Within r2SCAN, Li2RhF6 (space group P4_2/mnm) (remark: the magnetic order is undecided) is found to have a largest atomic moment of 0.58 μB, a magnetisation of 0.12 T and a lead of parallel spins over the best other order of 0.0 meV per magnetic atom.

Within PBE, TiCoSn (space group F-43m) is found to have a largest atomic moment of 0.34 μB, a magnetisation of 0.18 T, a size of the spin polarisation at Fermi level of 45 % and a lead of parallel spins over the best other order of 5 meV per magnetic atom. Experiment gives it a saturation moment per atom of 0.119 μB (C1_b half-Heusler).

Within r2SCAN, Co7Ni3Ga4 (space group R3) is found to have a largest atomic moment of 1.41 μB, a magnetisation of 0.73 T, a size of the spin polarisation at Fermi level of 48 % and a lead of parallel spins over the best other order of 11 meV per magnetic atom.

Within r2SCAN, KCrTi3O8 (space group Cm) is found to have a largest atomic moment of 2.34 μB, a magnetisation of 0.00 T and a lead of parallel spins over the best other order of -4 meV per magnetic atom.

Within r²SCAN+U, zinc-blende CoO (space group F-43m) is found to have a largest atomic moment of 2.44 μB, a magnetisation of 0.00 T and a lead of parallel spins over the best other order of -90 meV per magnetic atom. As measured, CoO (NaCl type) has an ordered moment of 3.8 μB (for Co, low temperature, type 2 structure, moment 11.5 deg from [001], neutron diffraction).

CsKFe2Se4 (space group C2) was studied in r2SCAN, where its largest atomic moment equals 3.36 μB, its magnetisation equals 0.00 T and its lead of parallel spins over the best other order equals -553 meV per magnetic atom.

CuBr2 (space group P2_1/c) was studied in r²SCAN+rVV10, where its largest atomic moment equals 0.49 μB, its magnetisation equals 0.00 T and its lead of parallel spins over the best other order equals -7.8 meV per magnetic atom. Measurements on CuBr2 (C2/m) find an ordered moment of 0.39 μB (for Cu, 1.8 K, neutron powder diffraction).

Within r²SCAN+U, CeZrF7 (space group P2_1) (remark: the magnetic order is undecided) is found to have a largest atomic moment of 0.94 μB, a magnetisation of 0.08 T and a lead of parallel spins over the best other order of 0.0 meV per magnetic atom.

Within PBE, BeAlVO4 (space group C2/m) is found to have a largest atomic moment of 1.44 μB, a magnetisation of 0.00 T, a size of the spin polarisation at Fermi level of 0.0 % and a lead of parallel spins over the best other order of -2 meV per magnetic atom.

NpGa2 (space group I4_1/amd) was studied in r2SCAN, where its largest atomic moment equals 3.83 μB, its magnetisation equals 0.00 T, its size of the spin polarisation at Fermi level equals 0.0 % and its lead of parallel spins over the best other order equals -15 meV per magnetic atom. In the lab, NpGa2 (P6/mmm) shows an ordered moment of 2.39 μB (for Np, Mössbauer spectroscopy and magnetization).

Within r²SCAN+U, Ca5Mn4O10 (space group C2) is found to have a largest atomic moment of 4.20 μB, a magnetisation of 0.00 T and a lead of parallel spins over the best other order of -6 meV per magnetic atom.

RbCrH2S (space group Cmcm) was studied in r2SCAN, where its largest atomic moment equals 2.09 μB, its magnetisation equals 0.00 T and its lead of parallel spins over the best other order equals -199.1 meV per magnetic atom.